Calculations on AlCoPtNi [Pmmm] (-1% uniaxial strain along [001]) with DFT (PBEsol) yield a cell parameter a of 3.639 Å, a lattice parameter b of 3.671 Å, a lattice constant c of 3.667 Å, a mass density of 11.51 g/cm^3, a nearest-neighbor distance averaged over all atoms of 2.583 Å and a shortest Al–neighbor distance in the first coordination shell of 2.583 Å.

Calculations on Sn₄Si₄C₅Ge₃ [P3m1] (at 1.5 GPa) with rev-vdW-DF2 yield a volume of 17.0 A^3/atom.

With r2SCAN+rVV10, we obtain for TaSbSe₅ [I4mm] a mean density of states in a window of roughly ±0.2 eV centred on E_F of 0.424 states/eV per atom.

Experiment gives unstrained TaKO3 (perovskite, Pm-3m) a band gap of 3.5 eV. Calculations on TaKO₃ [Pm-3m] (+3% strain along [110], no Poisson relaxation) with GW (G0W0 from PBE) yield a computed E_g of 3.23 eV.

Calculations on MgScAlO4 [R3m] (+0.5% biaxial strain in the (0001) plane) with MACE-MPA-0 (machine-learned potential) yield a volume of 11.1 A^3/atom.

Calculations on Ni₃Pt₄Fe [P4mm] with PET-OMat-S (machine-learned potential) yield a VRH shear modulus G of 83.72 GPa, a Hill Young's modulus E_H of 213.6 GPa, a single-crystal elastic constant C11 of 234.6 GPa, a single-crystal elastic constant C12 of 126.9 GPa, a single-crystal elastic constant C13 of 118.3 GPa and a single-crystal elastic constant C33 of 230.6 GPa.

Calculations on In₃Au₃Ti₂ [Amm2] (at 6 GPa) with DFT (PBEsol) yield a maximum first-shell In–neighbour separation r_max of 3.058 Å and a volume strain ε_V of -4.420 %.

Calculations on Al₃AsSb₂ [I-4m2] with DFT (PBEsol) yield a softest optical mode frequency at q = 0 (negative if unstable) of 58.90 cm-1.

Calculations on Sc₂Zn₂S₅ [P-3m1] with vdW-DF-C09 yield a B_0 of 61 GPa.

Experiment gives unstrained AlN (2H, P63mc) a band gap of 6.2 eV (300 K). With PBE+D3(BJ), we obtain for AlN (under uniaxial strain of -2.4% in the [11-20] direction) a computed E_g of 4.46 eV.

Calculations on TiN (under uniaxial strain of +0.75% in the [111] direction) with MEAM (force field) (remark: without LO-TO splitting) yield a highest phonon wavenumber at q = 0 (without LO–TO splitting) of 542 cm-1.

As measured, Ag (Fm-3m) has a C44 of 45.5 GPa (cubic, single crystal, 298 K, adiabatic), a Poisson's ratio of 0.37 (polycrystal, 295 K), a longitudinal speed of sound of 3.78 km/s, a transverse speed of sound of 1.61 km/s (polycrystal, 295 K) and a Debye temperature of 214 K (from elastic constants, from experimental elastic constants). With DFT (PBE), we obtain for Ag [Fm-3m] a single-crystal elastic constant C44 of 41.45 GPa, a VRH Poisson's ratio of 0.365, a polycrystalline P-wave velocity of 3.577 km/s, a polycrystalline shear wave velocity of 1.649 km/s and an elastic-constant Debye temperature T_D of 211.9 K.

Experimentally, WO3 (P21/c) has a volume of 13.22 Å³/atom (diffraction). Calculations on WO₃ [Pm-3m] with DFT (PBE) yield a volume of 14.0 A^3/atom.

With PBE+D3(BJ), we obtain for Mo₂WS₄Se₂ [Cm] (under uniaxial strain of +1.5% in the [010] direction) (remark: doubtful) an electron band mass of 0.63 mₑ.

Measurements on H2NiO2 (P-3m1) at ambient pressure find a volume of 7.80 Å³/atom (293 K, diffraction). With rev-vdW-DF2, we obtain for H2NiO2 [P-3m1] (at 0.5 GPa) a volume of 7.5 A^3/atom.

Calculations on Ge₃Si [R3m] ((11-20) biaxial strain, ε = +1.2%) with GW (G0W0 from PBE) yield a computed lowest direct band-gap energy E_dir of 0.947 eV.

With DFT (PBEsol), we obtain for Li₅PO [F-43m] a computed E_g of 0.75 eV.

With DFT (PBEsol), we obtain for TaHfSi₂ [R-3m] (under uniaxial strain of -2% in the [11-20] direction) a mean density of states in a window of roughly ±0.2 eV centred on E_F of 0.530 states/eV per atom, an avg. Fermi velocity v_F of 4.700 10⁵ m/s, an E_strained − E_unstrained of 1.923 meV per atom and a stress along the uniaxial loading direction (positive for tension) of -1.692 GPa.

Calculations on ZrHf₂S₆ [P-3m1] (sheared by +4.5% between the [11-20] and [1-100] axes) with PBE+D3(BJ) yield an electron band mass of 0.52 mₑ.

Calculations on Cd₃Se₄ [C2/m] with MACE-MPA-0 (machine-learned potential) yield a formation enthalpy of -0.41 eV per atom.

Calculations on Si₅GeN₈ [Pm] ((001)-plane biaxial strain: +3%, cell clamped out of plane) with GFN1-xTB (tight binding) yield a directionally averaged hole effective mass (harmonic mean) of 1.867 mₑ, an E_strained − E_unstrained of 26.09 meV per atom and a mean in-plane normal stress in the tension-positive convention of 11.34 GPa.

With DFT (PBE), we obtain for Al₃In₂As₅ [R3m] a mass density of 4.414 g/cm^3, a nearest-neighbor distance averaged over all atoms of 2.514 Å, a cell parameter a of 4.175 Å, a lattice constant c of 51.22 Å and an average As-site bond length (4 nearest neighbors) of 2.560 Å.

With DFT (LDA), we obtain for ZnCdMg₂O₄ [P3m1] (sheared by +6.75% between the [1-100] and [0001] axes) an E_strained − E_unstrained of 5.886 meV per atom and a τ of 2.206 GPa.

Calculations on Al₂InP₂As [Imm2] with GFN1-xTB (tight binding) (remark: without LO-TO splitting) yield a highest phonon wavenumber at q = 0 (without LO–TO splitting) of 398 cm-1.

Calculations on WTeO₆ [P4/mmm] with r2SCAN+rVV10 (remark: doubtful: it includes the strain energy of another functional's geometry) yield a formation enthalpy of -1.59 eV per atom.

Calculations on Sn₂Au₂CuAg [Cmcm] with DFT (PBEsol) yield a mean density of states in a window of roughly ±0.4 eV centred on E_F of 0.321 states/eV per atom.

With DFT (LDA), we obtain for HfGeO₄ [P-4m2] (at 8 GPa) (remark: doubtful) a directionally averaged hole effective mass (harmonic mean) of 1.541 mₑ.

With PET-OMAD-S (machine-learned potential), we obtain for Bi₂Al₄AsSb [P-42m] a volume of 28.8 A^3/atom.

Calculations on Co₇Ge₂Si₂ [P3m1] ((10-10) biaxial strain, ε = +2%) with DFT (LDA) yield a net magnetic moment μ of 0.09 μ_B/atom.

With DFT (PBE), we obtain for Ba2Mn2Sb3Bi [Immm] (+3% biaxial strain in the (001) plane) a net magnetic moment μ of 0.00 μ_B/atom.

With DFT (PBEsol), we obtain for RuTiPb₂O₆ [I4/m] (+1.6% strain along [001], no Poisson relaxation) a net magnetic moment μ of 0.20 μ_B/atom.

When ScN (Fm-3m) is measured, the band gap is 0.9 eV. With LAK, we obtain for rock-salt ScN [Fm-3m] a computed E_g of 0.51 eV.